Computed values

| Formula | Symmetry | Method | Static dielectric constant | measured |
|---|---|---|---|---|
| Dy2Ru2O7 | Fd-3m | PBEsol+U | 20.0 | - |
| triclinic SrFeIrO5 (strontium iron iridium oxide) | P-1 | PBEsol+U | 21.5 | - |
| orthorhombic BaThBr6 (barium thorium bromide) | Pmma | r2SCAN and r2SCAN+rVV10 | 10.5 | - |
| orthorhombic BaInAsO | Pmc21 | r2SCAN and r2SCAN+rVV10 | 11.1 | - |
| rhombohedral yttrium bromide | R-3 | r2SCAN and r2SCAN+rVV10 | 5.9 | - |
| monoclinic tin thiohypodiphosphate | Pc | DFT (r2SCAN) | 23.8 | static permittivity = 300 (ferroelectric, single crystal, along x-axis, 298 K, eps11, at 1 kHz, brown crystal) |
| ZnFeF4 | Cmmm | r2SCAN+U and HSE06 | 7.3 | - |
| tetragonal MgCdSn2As4 (magnesium cadmium tin arsenide) | I-4 | r2SCAN and r2SCAN+rVV10 | 13.9 | - |
| wurtz-kesterite Ag2ZnSiS4 | - | DFT (r2SCAN) | 8.5 | - |
| Ho2O2(CN2) | P-3m1 | DFT (r2SCAN) | 10.8 | - |
| orthorhombic Ca2In2O5 (calcium indium oxide) | Ima2 | DFT (r2SCAN) | 13.2 | - |
| rhombohedral calcium hexafluorotitanate | R-3 | DFT (r2SCAN) | 6.1 | - |
| orthorhombic K2MnTe2 (potassium manganese telluride) | Ibam | r2SCAN+rVV10 and HSE06 | 7.0 | - |
| orthorhombic NaScCl4 (sodium scandium chloride) | Pbcn | r2SCAN and r2SCAN+rVV10 | 6.5 | - |
| triclinic magnesium pyroborate | P-1 | DFT (r2SCAN) | 6.7 | static permittivity = 6.6 (polycrystal, 97% dense, dielectric resonator) |
| monoclinic Sr2TmSbO6 | P21/c | DFT (r2SCAN) | 16.7 | Sr2TmSbO6 (tetragonal): static permittivity = 11.4 (at 1 MHz) |
| orthorhombic AgB3O5 | Pna21 | DFT (r2SCAN) | 7.5 | - |
| tetragonal KNdTe4 (potassium neodymium telluride) | P4/nbm | r2SCAN and r2SCAN+rVV10 | 11.9 | - |
| B4CO4 | I-4 | DFT (r2SCAN) | 7.5 | - |
| Ba3SrTa2O9 | P63/m | DFT (r2SCAN) | 19.6 | - |
| B2 potassium fluoride | - | DFT (r2SCAN) | 8.2 | KF (Fm-3m): static permittivity = 5.46 (tabulated) |
| orthorhombic Cs3OCl | Pnma | r2SCAN and r2SCAN+rVV10 | 9.2 | - |
| monoclinic BaSb2B4O12 | C2/c | DFT (r2SCAN) | 9.1 | - |
| orthorhombic BaGeOF4 | Pbcm | DFT (r2SCAN) | 9.6 | - |